Computed values

Mg1 Pd1 Pt1 Sn1 (Pmmm, No. 47) by MACE-MPA-0 (machine-learned potential) → volume 17 Å³ per atom
MgCdSSe (R3m), -0.75% biaxial strain in the (0001) plane by PBEsol → volume 25 Å³ per atom
4H-ZnS (P63mc) by r2SCAN → volume 20 Å³ per atom [measured: volume 19.81 Å³/atom (4-layer polytype, diffraction)]
β-beryllium monoxide, +1% uniaxial strain along [001] by Tersoff (force field) → volume 8 Å³ per atom [measured: unstrained BeO (P42/mnm): volume 6.97 Å³/atom (diffraction)]
C2 O6 Sr1 Zn1 (R-3, No. 148) by r2SCAN+D3(BJ) → volume 11 Å³ per atom
In1 Ir1 Rh1 Ti1 (I-4m2, No. 119) by vdW-DF3-opt2 → volume 16 Å³ per atom
Sc2 Se1 (P6$_3$mc, No. 186) by PBEsol → volume 22 Å³ per atom
Ag1 Ti1 Zn2 (Fm-3m, No. 225) by LDA → volume 14 Å³ per atom
Cu1 Hf1 Ti1 (P4/nmm, No. 129) by HSE06 → volume 17 Å³ per atom
Ag1 Ga1 Sr1 Zn2 (Imm2, No. 44) by SOGGA11 → volume 23 Å³ per atom
Hf3TiZn4 (Im-3m) by HSE06 → volume 17 Å³ per atom
InSnF5 (Immm), -1.5% biaxial strain in the (001) plane by AM05 → volume 20 Å³ per atom
Po2 S1 Se1 Zn4 (I-4, No. 82), +3% uniaxial strain along [110] by GAM → volume 29 Å³ per atom
Fr2CuAgS4 (Amm2) by PBEsol → volume 37 Å³ per atom
Ga1 In2 Se2 Te1 (P3m1, No. 156), +0.8% uniaxial strain along [11-20] by PET-OMAD-S+D3(BJ) (machine-learned potential) → volume 28 Å³ per atom
PdPbCl6 (R-3m) by PBEsol → volume 28 Å³ per atom
VNi5 (C2/m), +0.5% uniaxial strain along [001] by r2SCAN+rVV10 → volume 11 Å³ per atom
Al4 Br4 S2 Se1 Te1 (P1, No. 1) by r2SCAN+D3(BJ) → volume 29 Å³ per atom
Al2 As1 In3 N4 (R3m, No. 160) by r2SCAN → volume 16 Å³ per atom
GaBiS2 (P2/c) by OFR2 → volume 22 Å³ per atom
Si7 Sn1 (P3m1, No. 156) by LDA → volume 21 Å³ per atom
alpha-SrSiO3 (C2/c), +0.8% biaxial strain in the (100) plane by PET-OMAD-S (machine-learned potential) → volume 15 Å³ per atom [measured: unstrained SrSiO3 (C2/c): volume 14.87 Å³/atom (293 K, diffraction)]
Hf1 N2 O1 Zr1 (I4mm, No. 107) by PBEsol+U → volume 17 Å³ per atom
MgZnHg2O4 (P-1) by r2SCAN → volume 13 Å³ per atom
Co1 La2 Ni1 Se6 (R-3, No. 148) by PET-OMat-S (machine-learned potential) → volume 22 Å³ per atom
aluminium nitride (R3m, No. 160), -1.6% uniaxial strain along [0001] by PET-OMat-S (machine-learned potential) → volume 11 Å³ per atom [measured: unstrained AlN (P63mc): volume 10.43 Å³/atom (diffraction)]
Au1 Pd2 Sn1 (Fm-3m, No. 225) by r2SCAN → volume 17 Å³ per atom
La1 Sc3 (P-6m2, No. 187) by r2SCAN+SOC → volume 28 Å³ per atom
As2 In3 P1 Te3 Zn3 (Cm, No. 8) by r2SCAN+SOC → volume 28 Å³ per atom
B3PSb2 (P3m1) by r2SCAN → volume 16 Å³ per atom
C4 Mo1 Si2 Ti1 (P3m1, No. 156), at 8 GPa by optB88-vdW → volume 11 Å³ per atom
lutetium disilicate (C2/m, No. 12), at 16 GPa by r2SCAN-L → volume 11 Å³ per atom [measured: Lu2Si2O7 (C2/m) at ambient pressure: volume 12.51 Å³/atom (293 K, diffraction)]